Computed values

With r²SCAN, we obtain for orthorhombic SrIrO4 (Pnma, #62) an average volume per atom of 15.5 Å3/atom.
Calculations on monoclinic Mg8Cd15Zn8PdO32 (C2/m, #12) with r2SCANh yield an average volume per atom of 11.2 Å3/atom.
Calculations on triclinic RhTa2F12·2H2O (P-1, #2) with r2SCAN+rVV10 yield an average volume per atom of 12.1 Å3/atom.
With r2SCAN+rVV10, we obtain for tetragonal ordered Cd0.8Zn0.2Te (I-4, #82) an average volume per atom of 33.2 Å3/atom.
With r²SCAN, we obtain for orthorhombic HfV15B16 (Pmm2, #25) an average volume per atom of 9.2 Å3/atom.
Calculations on rhombohedral Pt4ZnAl4Si3 (R3m, #160) with revTPSS yield an average volume per atom of 16.4 Å3/atom.
Experimentally, Zr3Sn (Pm-3n) has a volume of 22.31 Å³/atom (diffraction). With r²SCAN, we obtain for tetragonal Zr3Sn (P4/mmm, #123) (non-spin-polarized) an average volume per atom of 23.0 Å3/atom.
With r²SCAN, we obtain for K2Hf3Pd9P7 (P-6) an average volume per atom of 16.5 Å3/atom.
With r²SCAN, we obtain for VTcSi4 (P6422) an average volume per atom of 12.6 Å3/atom.
Calculations on rhombohedral Cd2P2Se6 (R-3, #148) with r2SCAN+rVV10 yield an average volume per atom of 24.9 Å3/atom.
Calculations on rhombohedral Sc2SbSe (R-3m, #166) with GGA-PBEsol yield an average volume per atom of 21.9 Å3/atom.
With r²SCAN, we obtain for monoclinic Hf3In2B4 (C2/m, #12) an average volume per atom of 14.0 Å3/atom.
When SnTe (Fm-3m) is measured, the volume is 31.45 Å³/atom (diffraction). With r2SCAN+rVV10, we obtain for rhombohedral SnTe (R-3, #148) an average volume per atom of 44.5 Å3/atom.
With r²SCAN, we obtain for cubic FeIrGaGe (F-43m, #216) an average volume per atom of 13.6 Å3/atom.
Calculations on rhombohedral GaTi21O11 (R3m, #160) with r²SCAN yield an average volume per atom of 12.2 Å3/atom.
Experimentally, As2O3 (P21/c) has a volume of 16.34 Å³/atom (298 K, diffraction). Calculations on As2O3 (Cc) with r²SCAN yield an average volume per atom of 17.0 Å3/atom.
Calculations on triclinic LaY3Hf2Ta2N10 (P1, #1) with r²SCAN yield an average volume per atom of 14.8 Å3/atom.
Calculations on monoclinic Na23In(CN2)12 (Cm, #8) with r²SCAN yield an average volume per atom of 13.1 Å3/atom.
Calculations on RbSc3Zr2N6 (P-3m1) with r²SCAN yield an average volume per atom of 13.1 Å3/atom.
With GGA-PBEsol, we obtain for TaCoSi (Pnma) an average volume per atom of 12.9 Å3/atom.
Experimentally, YIr2Si2 (P4/nmm) has a volume of 16.12 Å³/atom (293 K, diffraction). Calculations on YIr2Si2 (I4/mmm) with r²SCAN yield an average volume per atom of 16.4 Å3/atom.
Calculations on Ag11Hg6Ge6SbS24 (P1) with r2SCANh yield an average volume per atom of 23.4 Å3/atom.
Calculations on Sc2Nb2AlC2Br (P63/mmc) with r²SCAN yield an average volume per atom of 15.5 Å3/atom.
Calculations on hexagonal KB3C2N2 (P-6, #174) with r2SCAN+rVV10 yield an average volume per atom of 12.9 Å3/atom.
With r²SCAN, we obtain for rhombohedral Ag3Au2Zn2 (R-3m, #166) an average volume per atom of 16.5 Å3/atom.
With r²SCAN, we obtain for orthorhombic Sc6Ni5 (Immm, #71) an average volume per atom of 16.7 Å3/atom.
Calculations on monoclinic CuAl3PN5 (P21, #4) with r²SCAN yield an average volume per atom of 10.1 Å3/atom.
Calculations on Hf3Ti2N6 (R-3m) with GGA-PBEsol yield an average volume per atom of 11.6 Å3/atom.
With HSE, we obtain for orthorhombic Zn2Ni11O13 (Immm, #71) an average volume per atom of 9.2 Å3/atom.
Calculations on tetragonal WO(CO4) (P4/n, #85) (non-spin-polarized) with r2SCAN+U+rVV10 yield an average volume per atom of 9.8 Å3/atom.
With r2SCAN+rVV10, we obtain for monoclinic CsRbSiTe3 (P2/m, #10) an average volume per atom of 41.9 Å3/atom.
With r²SCAN, we obtain for Ba35GdSnGe15O4 (Pm) an average volume per atom of 36.2 Å3/atom.